DFT results

crystal & space group & case & theory & remark & result & experiment \\
\hline
CdAuSn & P6₃/mmc & - & MACE-MPA-0 (machine-learned potential) & - & ΔEf -0.05 eV atom⁻¹ & - \\
MoAl₅ & P6₃22 & - & PET-OMAD-S (machine-learned potential) & - & V/N 15.1 Å³/atom & volume 15.43 Å³/atom (diffraction) \\
TaMo₃ & P4/mmm & in the WMo₃ lattice & DFT (LDA) & doubtful & near-Fermi-level density of states (DOS, window half-width ≈ 0.2 eV) 0.515 states/eV per atom & - \\
NaCl-type CaSe & - & uniaxial strain ε = +1% along [001] & DFT-PBEsol & - & polycrystalline P-wave velocity 4.985 km s⁻¹; aggregate shear-wave velocity VS 2.974 km s⁻¹; θD^el 333.6 K & - \\
MgGeN2 & R-3m & +3% biaxial strain in the (0001) plane, other dimensions held & HSE06@PBE & - & computed bandgap 3.12 eV & MgGeN2 (Pna21): band gap 4.28 eV (film, optical transmittance) \\
2H-AgGaO₂ & - & - & DFT-PBEsol & - & electron effective mass 0.33 m₀ & - \\
Al2BP3 & I-4m2 & +1% uniaxial strain along [100], other dimensions held & DFT-PBEsol & - & electron effective mass 0.33 m₀ & - \\
zinc-blende HfC & - & - & DFT-PBEsol & doubtful: the gap is so narrow that the bands may be inverted & electron effective mass 0.47 m₀ & - \\
Mg₃ZnO₄ & P4/mmm & under biaxial strain of -1.6% in the (001) plane & PW91 & - & V/N 9.7 Å³/atom & - \\
β-Sn & I4₁/amd & under biaxial strain of +3% in the (001) plane & DFT (LDA) & - & near-Fermi-level density of states (DOS, window half-width ≈ 0.2 eV) 0.503 states/eV per atom; ⟨vF⟩ 12.55 10⁵ m/s & - \\
HfZrAlN3 & I4mm & - & DFT-PBE & doubtful: it includes the strain energy of another functional's geometry & ΔEf -1.59 eV atom⁻¹ & - \\
SnSi₃ & P-4m2 & under biaxial strain of +0.75% in the (001) plane & optB88-vdW & - & V/N 24.7 Å³/atom & - \\